Calculated properties

At the HSE06 level, Fe2GeO5 (P2/m) shows an average volume per atom of 13 A^3/atom.
According to r²SCAN, NiNb2N3 (P63/mcm) has an average volume per atom of 10 A^3/atom.
At the r²SCAN level, Cu2TiO5 (C2/c) shows an average volume per atom of 10 A^3/atom.
According to r2SCAN+rVV10, Sc3MgPtP5 (P3m1) has an average volume per atom of 18 A^3/atom.
At the r²SCAN level, ThCr2Si2-type BaRu2As2 (I4/mmm) shows an average volume per atom of 21 A^3/atom.
At the r2SCAN+rVV10 level, Ga5As4P (P21) shows an average volume per atom of 22 A^3/atom.
According to r2SCAN+rVV10, BiGa4Mo4Sb3Se20 (P1) (spin polarisation off) has an average volume per atom of 25 A^3/atom.
At the r²SCAN level, Sr3ScInSb4 (Pmn21) shows an average volume per atom of 35 A^3/atom.
At the r2SCAN+rVV10 level, zinc tin antimonide (P3m1) shows an average volume per atom of 31 A^3/atom.
At the r²SCAN level, SrTi3Ag5 (I4/mmm) shows an average volume per atom of 20 A^3/atom.
At the SCAN level, BaCu2O4 (Cmmm) shows an average volume per atom of 16 A^3/atom.
According to r2SCAN+rVV10, Ag2ZnCoS3 (Cc) has an average volume per atom of 19 A^3/atom.
In experiments on Sr2MgSi2O7 (P-421m), the volume is 13.81 Å³/atom (293 K, diffraction). According to r²SCAN, melilite-type strontium magnesium disilicate has an average volume per atom of 14 A^3/atom.
At the r2SCAN+U level, TiIrF5 (P-1) shows an average volume per atom of 13 A^3/atom.
At the r²SCAN level, KNaTiF6 (P4/nmm) shows an average volume per atom of 16 A^3/atom.
At the r2SCAN+rVV10 level, Ti3AlP4 (P6_3/mmc) shows an average volume per atom of 16 A^3/atom.
At the r²SCAN level, Ta5F (P2/c) (spin polarisation off) shows an average volume per atom of 17 A^3/atom.
According to r2SCAN+rVV10, MgGaAt5 (P-1) has an average volume per atom of 41 A^3/atom.
At the r2SCAN+U level, NiGe2O5 (Pmn21) shows an average volume per atom of 9 A^3/atom.
At the r²SCAN level, Sr3SnO4 (I-43m) shows an average volume per atom of 17 A^3/atom.
According to r²SCAN, Rb8Sr6Lu6SnTe7O42 (R-3) has an average volume per atom of 14 A^3/atom.
At the r²SCAN level, V4CrRh (P42/mmc) shows an average volume per atom of 13 A^3/atom.
At the r2SCAN+rVV10 level, SiTeO5 (Pnma) shows an average volume per atom of 12 A^3/atom.
According to r²SCAN, Y3HfPt4SnBi3 (P-43m) has an average volume per atom of 24 A^3/atom.